Computed values

According to PET-MAD-S 1.6 (machine-learned potential), Cd2SeTe [R-3m] (remark: without LO-TO splitting) has a maximum zone-center phonon frequency (no LO-TO splitting) of 141 cm^-1. At the GGA-PBEsol level, D022 TaPd3 [I4/mmm] (remark: without LO-TO splitting) shows a maximum zone-center phonon frequency (no LO-TO splitting) of 218 cm^-1. At the PET-OMat-S (machine-learned potential) level, Sr2VSbO6 [P4/mmm] (remark: without LO-TO splitting) shows a maximum zone-center phonon frequency (no LO-TO splitting) of 721 cm^-1. In experiments on InN (F-43m), the highest zone-centre phonon is 457 cm⁻¹ (film, Raman scattering). According to r2SCAN meta-GGA, wurtzite InN (remark: without LO-TO splitting) has a maximum zone-center phonon frequency (no LO-TO splitting) of 571 cm^-1. Measurements on WSi2 (I4/mmm) find a highest zone-centre phonon of 450 cm⁻¹ (film, Raman scattering). According to r2SCAN meta-GGA, hexagonal WSi2 (remark: without LO-TO splitting) has a maximum zone-center phonon frequency (no LO-TO splitting) of 421 cm^-1. Experimentally, HfO2 (P21/c) has a highest zone-centre phonon of 773 cm⁻¹ (Raman scattering). At the SCAN level, t-HfO2 (remark: without LO-TO splitting) shows a maximum zone-center phonon frequency (no LO-TO splitting) of 687 cm^-1. At the GGA-PBE level, a freestanding sheet of CdBr2 (remark: without LO-TO splitting) shows a maximum zone-center phonon frequency (no LO-TO splitting) of 171 cm^-1. At the MACE-MPA-0 (machine-learned potential) level, Sr2ZrRuO6 [I4/m] (remark: without LO-TO splitting) shows a maximum zone-center phonon frequency (no LO-TO splitting) of 720 cm^-1. According to MACE-MPA-0 (machine-learned potential), FeMn2SnO6 [R3] (remark: not the ground state; without LO-TO splitting) has a maximum zone-center phonon frequency (no LO-TO splitting) of 539 cm^-1. When unstrained LiH (Fm-3m) is measured, the highest zone-centre phonon is 592 cm⁻¹ (zone-centre TO phonon). At the PBEsol+D3(BJ) level, LiH [Fm-3m] (under uniaxial strain of -0.8% in the [111] direction) (remark: without LO-TO splitting) shows a maximum zone-center phonon frequency (no LO-TO splitting) of 708 cm^-1. At the GFN1-xTB (tight binding) level, ZrSe2 [P-3m1] (under uniaxial strain of -3% in the [11-20] direction) (remark: doubtful: it relaxed to a cell whose proportions differ from the given one's by over 8%; without LO-TO splitting) shows a maximum zone-center phonon frequency (no LO-TO splitting) of 199 cm^-1. Measurements on unstrained ZnO (P63mc) find a highest zone-centre phonon of 551.7 cm⁻¹ (single crystal, 10 K, inelastic neutron scattering). At the Tersoff (force field) level, zinc-blende ZnO ([001], [110] shear strain component = +5.4%) (remark: without LO-TO splitting) shows a maximum zone-center phonon frequency (no LO-TO splitting) of 666 cm^-1.